| crystal | space group | expt. | theory | result |
|---|---|---|---|---|
| CoNi3Si8 | No. 221 | - | r²SCAN | rate of change of the top mode's frequency with pressure 4.2 cm-1/GPa; mode Grüneisen parameter γ(ω_max) 1.68; minimum mode Grüneisen parameter for frequencies at or above 50 cm-1 1.43; bulk modulus (K) 177 GPa |
| Li2O2 (lithium peroxide) | No. 12 | Li2O2 (P63/mmc): bulk modulus 94.77 GPa (powder, synchrotron XRD in a diamond anvil cell to 57 GPa) | r²SCAN | rate of change of the top mode's frequency with pressure 6.2 cm-1/GPa; mode Grüneisen parameter γ(ω_max) 0.51; minimum mode Grüneisen parameter for frequencies at or above 50 cm-1 -0.67; bulk modulus (K) 73 GPa |
| VCr2C | Cmcm | - | r²SCAN | rate of change of the top mode's frequency with pressure 3.5 cm-1/GPa; mode Grüneisen parameter γ(ω_max) 1.66; minimum mode Grüneisen parameter for frequencies at or above 50 cm-1 1.25; bulk modulus (K) 300 GPa |
| Sr2ScCrAsO3 | No. 129 | - | r²SCAN | rate of change of the top mode's frequency with pressure 4.5 cm-1/GPa; mode Grüneisen parameter γ(ω_max) 0.60; minimum mode Grüneisen parameter for frequencies at or above 50 cm-1 0.27; bulk modulus (K) 87 GPa |
| MnCo3Al2 | No. 123 | - | r²SCAN | rate of change of the top mode's frequency with pressure 3.6 cm-1/GPa; mode Grüneisen parameter γ(ω_max) 1.69; minimum mode Grüneisen parameter for frequencies at or above 50 cm-1 1.35; bulk modulus (K) 182 GPa |
| BaSnF4 | P4/nmm | - | r2SCAN+rVV10 | rate of change of the top mode's frequency with pressure 1.7 cm-1/GPa; mode Grüneisen parameter γ(ω_max) 0.12; minimum mode Grüneisen parameter for frequencies at or above 50 cm-1 0.12; bulk modulus (K) 33 GPa |
| pyrophyllite dehydroxylate (Al2Si4O11) | - | - | r2SCAN+rVV10 | rate of change of the top mode's frequency with pressure 0.2 cm-1/GPa; mode Grüneisen parameter γ(ω_max) 0.01; minimum mode Grüneisen parameter for frequencies at or above 50 cm-1 -4.8; bulk modulus (K) 43 GPa |
| BaMnPF | No. 129 | - | r²SCAN | rate of change of the top mode's frequency with pressure 5.4 cm-1/GPa; mode Grüneisen parameter γ(ω_max) 0.97; minimum mode Grüneisen parameter for frequencies at or above 50 cm-1 0.8; bulk modulus (K) 57 GPa |
| Cd3ZnTe4 | I-42m | - | r2SCAN+rVV10 | rate of change of the top mode's frequency with pressure 7.8 cm-1/GPa; mode Grüneisen parameter γ(ω_max) 2.01; minimum mode Grüneisen parameter for frequencies at or above 50 cm-1 -0.9; bulk modulus (K) 45 GPa |
| SrMo2(PO4)3 | No. 2 | - | r2SCAN+U | rate of change of the top mode's frequency with pressure -0.6 cm-1/GPa; mode Grüneisen parameter γ(ω_max) -0.03; bulk modulus (K) 51 GPa |
| half-Heusler MgCuSb | - | - | r²SCAN | rate of change of the top mode's frequency with pressure 6.0 cm-1/GPa; mode Grüneisen parameter γ(ω_max) 2.09; minimum mode Grüneisen parameter for frequencies at or above 50 cm-1 2.09; bulk modulus (K) 75 GPa |
| HfAu3 | No. 59 | - | r²SCAN | rate of change of the top mode's frequency with pressure 2.1 cm-1/GPa; mode Grüneisen parameter γ(ω_max) 2.30; minimum mode Grüneisen parameter for frequencies at or above 50 cm-1 1.7; bulk modulus (K) 167 GPa |
| Sr6YSc(BO3)6 | R-3 | - | r²SCAN | rate of change of the top mode's frequency with pressure 7.1 cm-1/GPa; mode Grüneisen parameter γ(ω_max) 0.42; minimum mode Grüneisen parameter for frequencies at or above 50 cm-1 -0.4; bulk modulus (K) 77 GPa |
| BaSr2O3 | No. 164 | - | r²SCAN | rate of change of the top mode's frequency with pressure 5.6 cm-1/GPa; mode Grüneisen parameter γ(ω_max) 1.12; minimum mode Grüneisen parameter for frequencies at or above 50 cm-1 1.0; bulk modulus (K) 86 GPa |
| Mg6GeO8 | No. 225 | - | r²SCAN | rate of change of the top mode's frequency with pressure 2.4 cm-1/GPa; mode Grüneisen parameter γ(ω_max) 0.57; minimum mode Grüneisen parameter for frequencies at or above 50 cm-1 0.57; bulk modulus (K) 151 GPa |
| CrCoPt2 | No. 123 | - | r²SCAN | rate of change of the top mode's frequency with pressure 2.5 cm-1/GPa; mode Grüneisen parameter γ(ω_max) 1.93; minimum mode Grüneisen parameter for frequencies at or above 50 cm-1 1.9; bulk modulus (K) 195 GPa |
| ScNi5 | No. 191 | - | r²SCAN | rate of change of the top mode's frequency with pressure 4.5 cm-1/GPa; mode Grüneisen parameter γ(ω_max) 2.16; minimum mode Grüneisen parameter for frequencies at or above 50 cm-1 -3.9; bulk modulus (K) 177 GPa |
| cubic magnesium stannide | - | bulk modulus 41.3 GPa (Voigt average from measured stiffnesses) | r²SCAN | rate of change of the top mode's frequency with pressure 6.8 cm-1/GPa; mode Grüneisen parameter γ(ω_max) 1.40; minimum mode Grüneisen parameter for frequencies at or above 50 cm-1 1.4; bulk modulus (K) 46 GPa |
| ZnMoO4 | P2/c | - | r²SCAN | rate of change of the top mode's frequency with pressure 3.5 cm-1/GPa; mode Grüneisen parameter γ(ω_max) 0.58; minimum mode Grüneisen parameter for frequencies at or above 50 cm-1 0.12; bulk modulus (K) 145 GPa |
| Zn3BeSe4 | No. 121 | - | r²SCAN | rate of change of the top mode's frequency with pressure 11.4 cm-1/GPa; mode Grüneisen parameter γ(ω_max) 1.68; minimum mode Grüneisen parameter for frequencies at or above 50 cm-1 -0.8; bulk modulus (K) 69 GPa |
| ZrRhGa | No. 189 | - | r²SCAN | rate of change of the top mode's frequency with pressure 2.2 cm-1/GPa; mode Grüneisen parameter γ(ω_max) 1.56; minimum mode Grüneisen parameter for frequencies at or above 50 cm-1 0.9; bulk modulus (K) 161 GPa |
| pyrochlore Ca2Ru2O7 | - | - | r²SCAN | rate of change of the top mode's frequency with pressure 6.4 cm-1/GPa; mode Grüneisen parameter γ(ω_max) 1.41; minimum mode Grüneisen parameter for frequencies at or above 50 cm-1 0.28; bulk modulus (K) 168 GPa |
| Cu7Ag | No. 139 | - | r²SCAN | rate of change of the top mode's frequency with pressure 3.6 cm-1/GPa; mode Grüneisen parameter γ(ω_max) 2.29; minimum mode Grüneisen parameter for frequencies at or above 50 cm-1 1.96; bulk modulus (K) 152 GPa |
| NiPtF6 | No. 148 | - | r2SCAN+U | rate of change of the top mode's frequency with pressure 2.9 cm-1/GPa; mode Grüneisen parameter γ(ω_max) 0.22; minimum mode Grüneisen parameter for frequencies at or above 50 cm-1 0.2; bulk modulus (K) 47 GPa |
| double perovskite La2NiTiO6 | - | - | r2SCAN+U | rate of change of the top mode's frequency with pressure 6.3 cm-1/GPa; mode Grüneisen parameter γ(ω_max) 1.49; minimum mode Grüneisen parameter for frequencies at or above 50 cm-1 -1.7; bulk modulus (K) 167 GPa |
| Cu2Cd Laves phase | P63/mmc | - | r²SCAN | rate of change of the top mode's frequency with pressure 5.5 cm-1/GPa; mode Grüneisen parameter γ(ω_max) 2.26; minimum mode Grüneisen parameter for frequencies at or above 50 cm-1 0.9; bulk modulus (K) 118 GPa |
| YRhB4 | Pbam | - | r²SCAN | rate of change of the top mode's frequency with pressure 4.7 cm-1/GPa; mode Grüneisen parameter γ(ω_max) 1.18; minimum mode Grüneisen parameter for frequencies at or above 50 cm-1 0.81; bulk modulus (K) 219 GPa |
| Ta3O6N | Cm | - | r²SCAN | rate of change of the top mode's frequency with pressure 5.6 cm-1/GPa; mode Grüneisen parameter γ(ω_max) 1.16; bulk modulus (K) 215 GPa |
| Ba3Sr4O7 | No. 71 | - | r²SCAN | rate of change of the top mode's frequency with pressure 5.7 cm-1/GPa; mode Grüneisen parameter γ(ω_max) 1.07; minimum mode Grüneisen parameter for frequencies at or above 50 cm-1 -0.1; bulk modulus (K) 83 GPa |
| AgBS2 | No. 161 | - | r²SCAN | rate of change of the top mode's frequency with pressure 6.9 cm-1/GPa; mode Grüneisen parameter γ(ω_max) 0.20; minimum mode Grüneisen parameter for frequencies at or above 50 cm-1 -0.61; bulk modulus (K) 27 GPa |
| Sc3ZnN | No. 221 | - | r²SCAN | rate of change of the top mode's frequency with pressure 8.0 cm-1/GPa; mode Grüneisen parameter γ(ω_max) 1.92; minimum mode Grüneisen parameter for frequencies at or above 50 cm-1 0.1; bulk modulus (K) 113 GPa |
| LiDyS2 | No. 166 | - | r²SCAN | rate of change of the top mode's frequency with pressure 6.2 cm-1/GPa; mode Grüneisen parameter γ(ω_max) 1.07; minimum mode Grüneisen parameter for frequencies at or above 50 cm-1 0.91; bulk modulus (K) 51 GPa |